{"compound": "(0 1 0) orthorhombic Ge2Pd2Pt surface", "space_group": "Cmc2_1", "system": "slab thickness = 13.6 Å", "method": "HSE06 hybrid DFT", "density of states N(E) averaged over approximately E_F ± 0.2 eV [states/eV per atom]": 0.180}
{"compound": "hexagonal GaNi3Te2", "space_group": "P6_3/mmc", "system": "freestanding sheet, 4L", "method": "HSE06+D3(BJ)", "density of states N(E) averaged over approximately E_F ± 0.2 eV [states/eV per atom]": 0.417}
{"compound": "monoclinic cesium hexachlorotantalate", "space_group": "C2/m", "method": "HSE06 hybrid DFT", "calculated electronic band gap [eV]": 4.10}
{"compound": "orthorhombic K2HN3C3O3", "space_group": "Cmcm", "system": "substitutional arsenic on the carbon site (site 2 of 2), 1 out of 6", "method": "WC", "calculated widest gap in the density of states around E_F [eV]": 2.582, "calculated E_gap (HOMO-LUMO) [eV]": 0.500, "experiment": "undoped K2HN3C3O3 (Cmcm): optical gap = 4.94 eV (UV absorption cut-off edge)"}
{"compound": "tetragonal S2Se3TeZn6", "space_group": "P-4m2", "system": "neutral zinc monovacancy (site 3 of 3), cell size N_atoms = 24", "method": "WC", "remark": "doubtful: the moment doesn't fit the electron count, so bands are partly filled on this k-mesh", "net spin magnetization integrated over the cell [μB]": 0.512, "maximum site-projected spin moment [μB]": 0.210}
{"compound": "tetragonal AuBaIn3", "space_group": "I4mm", "system": "neutral barium antisite on the indium site (4-fold site), cell size N_atoms = 25", "method": "HSE06 hybrid DFT", "density of states N(E) averaged over approximately E_F ± 0.4 eV [states/eV per atom]": 0.347}
{"compound": "BaSrHf2O6", "space_group": "Pm", "method": "DFT (PBEsol)", "V/N [Å3/atom]": 20.7}
{"compound": "tetragonal Hf3N7TiZr3", "space_group": "I4mm", "system": "substitutional carbon on the nitrogen site (site 5 of 7), doped with 14.3% carbon", "method": "r2SCAN+SOC", "density of states N(E) averaged over approximately E_F ± 0.4 eV [states/eV per atom]": 0.321}